DFT results

pyrite-type palladium diselenide, (110)-oriented surface, slab thickness = 6.6 Å by DFT-PBE -> work function 4.98 eV; vs lab value: PdSe2 (puckered pentagonal layered, Pbca): work function 4.88 eV (film, 20 layers, Kelvin probe force microscopy)
IrNiGaBi [Pmn2₁], (100)-oriented surface, slab thickness = 7.8 Å by DFT-r2SCAN -> work function 4.33 eV
ZrTiSi₄ [F222], (110)-oriented surface, slab thickness = 4.3 Å by DFT-PBE -> work function 3.65 eV
HfWO₄ [Pmmm], (010)-oriented surface, slab thickness = 17.1 Å by DFT-PBEsol -> work function 3.35 eV
NbH, (001) film, about 8 Å thick, with Br for the outermost H by optB88-vdW -> work function 3.92 eV
Sr₂LaTaAs₄ [C2/m], (100)-oriented surface, slab thickness = 7.1 Å by revPBE -> work function 1.88 eV
NiCu₄ [C2/m], (001)-oriented surface, slab thickness = 10.9 Å by DFT-PBE -> work function 4.46 eV
CuSnO₂ [P4mm], two-dimensional (2D) nanosheet, 2 ML by PBE+D3(BJ) (remark: doubtful) -> work function 5.17 eV